Compound & Space group & Method & Remark & Result & measured \\
\hline
AlGaAu$_{2}$La & No. 129 & DFT (r2SCAN) & - & single-crystal elastic constant C11 162 GPa; single-crystal elastic constant C12 56.1 GPa; single-crystal elastic constant C13 88.2 GPa; single-crystal elastic constant C33 137 GPa; single-crystal elastic constant C44 47.9 GPa; single-crystal elastic constant C66 29.1 GPa & - \\
zirconium silicon telluride & No. 129 & r2SCAN+rVV10 & - & single-crystal elastic constant C11 191 GPa; single-crystal elastic constant C12 37.5 GPa; single-crystal elastic constant C13 31.1 GPa; single-crystal elastic constant C33 36.3 GPa; single-crystal elastic constant C44 35.0 GPa; single-crystal elastic constant C66 86.0 GPa & - \\
Ir$_{3}$Rh$_{2}$Mo$_{3}$ & No. 71 & DFT (r2SCAN) & - & single-crystal elastic constant C11 511 GPa; single-crystal elastic constant C12 245 GPa; single-crystal elastic constant C13 231 GPa; single-crystal elastic constant C22 455 GPa; single-crystal elastic constant C23 238 GPa; single-crystal elastic constant C33 481 GPa & - \\
C$_{8}$H$_{5}$BrO$_{4}$ & No. 2 & r2SCAN+rVV10 & - & single-crystal elastic constant C11 33.1 GPa; single-crystal elastic constant C12 15.7 GPa; single-crystal elastic constant C13 26.4 GPa; single-crystal elastic constant C22 36.9 GPa; single-crystal elastic constant C23 17.4 GPa; single-crystal elastic constant C33 36.1 GPa & - \\
C$_{16}$H$_{12}$CoN$_{8}$ & No. 2 & r2SCAN+rVV10 & - & single-crystal elastic constant C44 12.7 GPa; single-crystal elastic constant C55 8.9 GPa; single-crystal elastic constant C66 15.6 GPa; single-crystal elastic constant C14 8.4 GPa; single-crystal elastic constant C15 1.8 GPa; single-crystal elastic constant C16 9.4 GPa & - \\
CuCr4O12 & C2 & r2SCAN+U & - & single-crystal elastic constant C11 66.0 GPa; single-crystal elastic constant C12 17.0 GPa; single-crystal elastic constant C13 24.2 GPa; single-crystal elastic constant C22 44.9 GPa; single-crystal elastic constant C23 23.2 GPa; single-crystal elastic constant C33 87.9 GPa & - \\
V2WTe6 & C2/m & r2SCAN+rVV10 & - & single-crystal elastic constant C11 43.6 GPa; single-crystal elastic constant C12 9.1 GPa; single-crystal elastic constant C13 24.1 GPa; single-crystal elastic constant C22 100 GPa; single-crystal elastic constant C23 8.7 GPa; single-crystal elastic constant C33 56.2 GPa & - \\
FeMn$_{2}$CoN$_{4}$ & No. 82 & DFT (r2SCAN) & - & single-crystal elastic constant C16 1.3 GPa & - \\
UCd$_{2}$O$_{5}$ & No. 15 & DFT (r2SCAN) & - & single-crystal elastic constant C44 24.6 GPa; single-crystal elastic constant C55 34.4 GPa; single-crystal elastic constant C66 26.0 GPa; single-crystal elastic constant C15 11.6 GPa; single-crystal elastic constant C25 2.9 GPa; single-crystal elastic constant C35 -15.3 GPa & - \\
NiRh5Se8 & F-43m & DFT (r2SCAN) & elastically unstable & single-crystal elastic constant C11 114 GPa; single-crystal elastic constant C12 116 GPa; single-crystal elastic constant C44 32.3 GPa & - \\
magnesium perchlorate & No. 14 & DFT (r2SCAN) & - & single-crystal elastic constant C11 62.7 GPa; single-crystal elastic constant C12 28.1 GPa; single-crystal elastic constant C13 12.7 GPa; single-crystal elastic constant C22 89.6 GPa; single-crystal elastic constant C23 31.0 GPa; single-crystal elastic constant C33 44.8 GPa & - \\
bonshtedtite (sodium iron carbonophosphate) & - & r2SCAN+U & - & single-crystal elastic constant C44 2.2 GPa; single-crystal elastic constant C55 36.8 GPa; single-crystal elastic constant C66 19.1 GPa; single-crystal elastic constant C15 -7.3 GPa; single-crystal elastic constant C25 -4.8 GPa; single-crystal elastic constant C35 0.9 GPa & - \\
Na$_{4}$PuO$_{4}$(OH)$_{3}$·2H$_{2}$O & No. 2 & DFT (r2SCAN) & - & single-crystal elastic constant C11 64.3 GPa; single-crystal elastic constant C12 19.7 GPa; single-crystal elastic constant C13 26.8 GPa; single-crystal elastic constant C22 58.3 GPa; single-crystal elastic constant C23 22.2 GPa; single-crystal elastic constant C33 72.1 GPa & - \\
SnPd$_{2}$Ba$_{2}$ & No. 15 & DFT (r2SCAN) & - & single-crystal elastic constant C46 0.4 GPa & - \\
FeVF6 & R-3 & r2SCAN+U & - & single-crystal elastic constant C11 70.0 GPa; single-crystal elastic constant C12 -20.7 GPa; single-crystal elastic constant C13 29.0 GPa; single-crystal elastic constant C33 108 GPa; single-crystal elastic constant C44 60.7 GPa; single-crystal elastic constant C14 -29.3 GPa & - \\
gadolinium niobate & No. 13 & DFT (r2SCAN) & - & single-crystal elastic constant C11 306 GPa; single-crystal elastic constant C12 103 GPa; single-crystal elastic constant C13 127 GPa; single-crystal elastic constant C22 212 GPa; single-crystal elastic constant C23 102 GPa; single-crystal elastic constant C33 287 GPa & - \\
rutile-type silicon dioxide & - & DFT (r2SCAN) & - & single-crystal elastic constant C11 452 GPa; single-crystal elastic constant C12 203 GPa; single-crystal elastic constant C13 196 GPa; single-crystal elastic constant C33 767 GPa; single-crystal elastic constant C44 257 GPa; single-crystal elastic constant C66 322 GPa & C11 = 453 GPa (stishovite (rutile structure), 298 K), C12 = 211 GPa (stishovite (rutile structure), 298 K), C13 = 192 GPa (single crystal, Brillouin scattering), C33 = 762 GPa (single crystal, Brillouin scattering), C44 = 252 GPa (stishovite (rutile structure), 298 K), C66 = 302 GPa (stishovite (rutile structure), 298 K) \\
namansilite (MnNaSi$_{2}$O$_{6}$) & - & r2SCAN+U & - & single-crystal elastic constant C46 0.5 GPa & - \\
TaHoCa$_{2}$O$_{6}$ & No. 14 & DFT (r2SCAN) & - & single-crystal elastic constant C44 87.2 GPa; single-crystal elastic constant C55 75.3 GPa; single-crystal elastic constant C66 95.9 GPa; single-crystal elastic constant C15 0.6 GPa; single-crystal elastic constant C25 13.1 GPa; single-crystal elastic constant C35 -17.1 GPa & - \\
SnZr$_{5}$Si$_{2}$ & No. 140 & DFT (r2SCAN) & - & single-crystal elastic constant C11 251 GPa; single-crystal elastic constant C12 62.2 GPa; single-crystal elastic constant C13 81.9 GPa; single-crystal elastic constant C33 165 GPa; single-crystal elastic constant C44 68.1 GPa; single-crystal elastic constant C66 78.8 GPa & - \\
Ca3MgZn8 & R3m & DFT (r2SCAN) & - & single-crystal elastic constant C11 103 GPa; single-crystal elastic constant C12 37.3 GPa; single-crystal elastic constant C13 30.1 GPa; single-crystal elastic constant C33 112 GPa; single-crystal elastic constant C44 27.5 GPa; single-crystal elastic constant C14 -9.2 GPa & - \\
CsLiN2H4S2O6 & P-1 & DFT (r2SCAN) & - & single-crystal elastic constant C45 0.6 GPa; single-crystal elastic constant C46 0.2 GPa; single-crystal elastic constant C56 0.8 GPa & - \\
C$_{14}$H$_{8}$N$_{6}$Ni$_{2}$ & No. 15 & r2SCAN+rVV10 & - & single-crystal elastic constant C46 -7.1 GPa & - \\
magnesium sesquicarbide & No. 12 & DFT (r2SCAN) & - & single-crystal elastic constant C46 -7.3 GPa & - \\
Pd$_{4}$Mg$_{3}$Si & No. 139 & DFT (r2SCAN) & - & single-crystal elastic constant C11 184 GPa; single-crystal elastic constant C12 70.3 GPa; single-crystal elastic constant C13 112 GPa; single-crystal elastic constant C33 123 GPa; single-crystal elastic constant C44 65.0 GPa; single-crystal elastic constant C66 19.1 GPa & - \\
C$_{4}$H$_{14}$Br$_{4}$N$_{2}$Pd & No. 14 & r2SCAN+rVV10 & - & single-crystal elastic constant C44 11.8 GPa; single-crystal elastic constant C55 11.8 GPa; single-crystal elastic constant C66 7.2 GPa; single-crystal elastic constant C15 -4.9 GPa; single-crystal elastic constant C25 -1.3 GPa; single-crystal elastic constant C35 0.6 GPa & - \\
C$_{9}$H$_{9}$CuIN$_{3}$ & No. 2 & r2SCAN+rVV10 & - & single-crystal elastic constant C44 8.5 GPa; single-crystal elastic constant C55 5.5 GPa; single-crystal elastic constant C66 4.7 GPa; single-crystal elastic constant C14 1.4 GPa; single-crystal elastic constant C15 -0.3 GPa; single-crystal elastic constant C16 1.6 GPa & - \\
indium(I) selenide & No. 63 & r2SCAN+rVV10 & - & single-crystal elastic constant C44 10.9 GPa; single-crystal elastic constant C55 14.8 GPa; single-crystal elastic constant C66 45.0 GPa & - \\
SnMg$_{3}$Cs$_{2}$As$_{4}$ & No. 8 & r2SCAN+rVV10 & - & single-crystal elastic constant C46 -4.3 GPa & - \\
Ag$_{3}$PdSr$_{4}$ & No. 25 & DFT (r2SCAN) & - & single-crystal elastic constant C44 20.6 GPa; single-crystal elastic constant C55 16.0 GPa; single-crystal elastic constant C66 20.2 GPa & - \\
Al$_{8}$Cr$_{5}$ & No. 160 & DFT (r2SCAN) & - & single-crystal elastic constant C11 176 GPa; single-crystal elastic constant C12 44.2 GPa; single-crystal elastic constant C13 53.3 GPa; single-crystal elastic constant C33 174 GPa; single-crystal elastic constant C44 62.4 GPa; single-crystal elastic constant C14 1.7 GPa & - \\
Co$_{2}$Ca$_{3}$O$_{6}$ & No. 15 & r2SCAN+U & - & single-crystal elastic constant C11 209 GPa; single-crystal elastic constant C12 73.9 GPa; single-crystal elastic constant C13 90.2 GPa; single-crystal elastic constant C22 216 GPa; single-crystal elastic constant C23 53.9 GPa; single-crystal elastic constant C33 266 GPa & - \\